Computed values

Compound  Space group  System  Functional  Remark  Result  experiment
Cs3RbAu2As2  Pm  -  r2SCAN  -  density 5.902 g/cm³; mean distance to the nearest neighbour 3.083 Å; lattice constant a 6.560 Å; lattice constant b 6.750 Å; lattice constant c 6.929 Å; β of the conventional cell 109.5 °  -
GeSnC3  R-3m  -  r2SCAN+rVV10  -  density 6.029 g/cm³; mean distance to the nearest neighbour 1.795 Å; lattice constant a 3.280 Å; lattice constant c 40.32 Å; mean distance from the Sn site to its 3 nearest neighbours 2.090 Å  -
Zr6ZnAg  Pm-3  -  r2SCAN  -  density 7.126 g/cm³; mean distance to the nearest neighbour 2.834 Å; lattice constant a 5.517 Å; mean distance from the Zn site to its 12 nearest neighbours 3.082 Å  -
HfS2  R-3m  -  r2SCAN+rVV10  -  density 5.866 g/cm³; mean distance to the nearest neighbour 2.542 Å; lattice constant a 3.634 Å; lattice constant c 18.02 Å; mean distance from the Hf site to its 6 nearest neighbours 2.542 Å  HfS2 (P-3m1): density = 6.03 g/cm³
ZnAlSiN3  P21  -  HSE06  -  density 4.346 g/cm³; mean distance to the nearest neighbour 1.800 Å; lattice constant a 5.369 Å; lattice constant b 4.961 Å; lattice constant c 5.377 Å; β of the conventional cell 119.9 °  -
Cu3N  Pm-3m  +2.25% biaxial strain in the (001) plane  HSE06  -  density 5.896 g/cm³; mean distance to the nearest neighbour 1.921 Å; shortest distance from N to its first shell of neighbours 1.891 Å; longest distance from N to its first shell of neighbours 1.952 Å; strain normal to the (001) plane -0.964 %  unstrained Cu3N (Pm-3m): density = 5.84 g/cm³ (298 K)
RbGaSbH  P3m1  -  r2SCAN  -  density 4.369 g/cm³; mean distance to the nearest neighbour 2.169 Å; lattice constant a 4.397 Å; lattice constant c 6.309 Å; mean distance from the Rb site to its 3 nearest neighbours 2.727 Å  -
CaMg2Pt2  I4/mmm  -  r2SCAN  -  density 7.774 g/cm³; mean distance to the nearest neighbour 2.746 Å; lattice constant a 4.155 Å; lattice constant c 11.85 Å; mean distance from the Pt site to its 5 nearest neighbours 2.649 Å  -
Ba2ZnO2ClBr  I4mm  -  r2SCAN  -  density 5.386 g/cm³; mean distance to the nearest neighbour 2.546 Å; lattice constant a 4.222 Å; lattice constant c 16.86 Å; mean distance from the Ba site to its 4 nearest neighbours 2.748 Å  -
BaBi2Te4  R-3m  -  r2SCAN+rVV10  -  density 6.808 g/cm³; mean distance to the nearest neighbour 3.195 Å; lattice constant a 4.538 Å; lattice constant c 43.72 Å; mean distance from the Te site to its first shell of neighbours 3.270 Å  -
Ti2Re  P-3m1  -  r2SCAN  -  density 10.00 g/cm³; mean distance to the nearest neighbour 2.660 Å; lattice constant a 4.373 Å; lattice constant c 2.826 Å; mean distance from the Re site to its 8 nearest neighbours 2.701 Å  -
KRbMg2Bi2  P4mm  -  HSE06  -  density 4.670 g/cm³; mean distance to the nearest neighbour 3.238 Å; mean distance from Rb to its 9 nearest neighbours 3.839 Å; mean distance from K to its 9 nearest neighbours 3.790 Å  -
SiSeS  P2/m  -  HSE06+D3  -  density 3.845 g/cm³; mean distance to the nearest neighbour 2.342 Å; mean distance from S to its 3 nearest neighbours 2.312 Å; mean distance from Se to its 3 nearest neighbours 2.420 Å  SiSeS (phase not stated): density = 2.67 g/cm³ (orthorhombic, shock-synthesised, X-ray density)
SrP6  Fddd  -  r2SCAN  -  density 3.077 g/cm³; mean distance to the nearest neighbour 2.335 Å; lattice constant a 5.074 Å; lattice constant b 11.82 Å; lattice constant c 19.69 Å; mean distance from the P site to its first shell of neighbours 2.215 Å  -
Cs5Rb3Te4  Pm  -  r2SCAN  -  density 3.890 g/cm³; mean distance to the nearest neighbour 3.732 Å; lattice constant a 9.326 Å; lattice constant b 5.784 Å; lattice constant c 11.33 Å; β of the conventional cell 90.03 °  -
Ga3P2Bi  P3m1  -  r2SCAN  -  density 5.582 g/cm³; mean distance to the nearest neighbour 2.417 Å; lattice constant a 4.052 Å; lattice constant c 10.04 Å; mean distance from the Bi site to its 4 nearest neighbours 2.644 Å  -
BaMgAsBr  P4/nmm  -  r2SCAN  -  density 4.452 g/cm³; mean distance to the nearest neighbour 2.965 Å; lattice constant a 4.769 Å; lattice constant c 10.38 Å; mean distance from the Br site to its 4 nearest neighbours 3.190 Å  -
InGa3N3As  Cm  -  r2SCAN  -  density 6.229 g/cm³; mean distance to the nearest neighbour 2.035 Å; lattice constant a 11.29 Å; lattice constant b 3.464 Å; lattice constant c 6.103 Å; β of the conventional cell 99.85 °  -
RbCs2P  Fm-3m  -  r2SCAN  -  density 3.981 g/cm³; mean distance to the nearest neighbour 3.727 Å; lattice constant a 8.608 Å; mean distance from the Cs site to its 8 nearest neighbours 3.727 Å  -
CuIn2SnBi  P3m1  -  r2SCAN  -  density 8.029 g/cm³; mean distance to the nearest neighbour 2.773 Å; lattice constant a 4.360 Å; lattice constant c 7.800 Å; mean distance from the Cu site to its 7 nearest neighbours 2.753 Å  -
CsCl3  R-3m  -  r2SCAN  -  density 3.071 g/cm³; mean distance to the nearest neighbour 2.598 Å; lattice constant a 6.222 Å; lattice constant c 11.57 Å; mean distance from the Cl site to its first shell of neighbours 2.303 Å  -
Zr6In2N  Fm-3m  -  PBEsol  -  density 7.423 g/cm³; mean distance to the nearest neighbour 2.448 Å; lattice constant a 8.912 Å; mean distance from the Zr site to its first shell of neighbours 2.247 Å  -
Ca6SSe3Te2  C2/m  -  r2SCAN  -  density 3.816 g/cm³; mean distance to the nearest neighbour 2.962 Å; lattice constant a 18.66 Å; lattice constant b 4.272 Å; lattice constant c 8.577 Å; β of the conventional cell 103.2 °  -
argyrodite Li6PO5Br  -  -  r2SCAN  -  density 2.728 g/cm³; mean distance to the nearest neighbour 1.857 Å; lattice constant a 8.272 Å; mean distance from the Br site to its 12 nearest neighbours 2.928 Å  a = 8.297 Å (X-ray diffraction)
SrCaIr2Fe2Sn4  C222  -  r2SCAN  not the ground state  density 8.217 g/cm³; mean distance to the nearest neighbour 2.765 Å; lattice constant a 6.068 Å; lattice constant b 11.90 Å; lattice constant c 6.149 Å; mean distance from the Sn site to its first shell of neighbours 2.651 Å  -
Sc4PAsBi2  P2/m  -  r2SCAN  -  density 6.326 g/cm³; mean distance to the nearest neighbour 2.779 Å; lattice constant a 6.886 Å; lattice constant b 3.976 Å; lattice constant c 7.126 Å; β of the conventional cell 108.8 °  -
Cs3NbSeTe3  R3m  -  r2SCAN  -  density 4.157 g/cm³; mean distance to the nearest neighbour 2.902 Å; lattice constant a 13.14 Å; lattice constant c 7.641 Å; mean distance from the Cs site to its 5 nearest neighbours 3.815 Å  -
ZrTi3S8  R-3m  -  r2SCAN  -  density 3.277 g/cm³; mean distance to the nearest neighbour 2.445 Å; lattice constant a 6.966 Å; lattice constant c 17.77 Å; mean distance from Ti to its 6 nearest neighbours 2.436 Å; mean distance from Zr to its 6 nearest neighbours 2.550 Å  -
BeZnSn2As4  I-4  -  r2SCAN  -  density 5.353 g/cm³; mean distance to the nearest neighbour 2.390 Å; lattice constant a 5.730 Å; lattice constant c 11.55 Å; mean distance from the Zn site to its 4 nearest neighbours 2.454 Å  -
Ta2MoSi6  C222  -  r2SCAN  -  density 8.224 g/cm³; mean distance to the nearest neighbour 2.549 Å; lattice constant a 4.701 Å; lattice constant b 8.244 Å; lattice constant c 6.527 Å; mean distance from the Mo site to its 10 nearest neighbours 2.663 Å  -
ZnHfN2  R-3m  -  HSE06  -  density 10.12 g/cm³; mean distance to the nearest neighbour 2.215 Å; lattice constant a 3.205 Å; lattice constant c 15.05 Å; mean distance from the Zn site to its 6 nearest neighbours 2.279 Å  -
HgCd2S3  I-4m2  -  r2SCAN  -  density 5.619 g/cm³; mean distance to the nearest neighbour 2.551 Å; lattice constant a 4.178 Å; lattice constant c 17.66 Å; mean distance from the Hg site to its 4 nearest neighbours 2.569 Å  -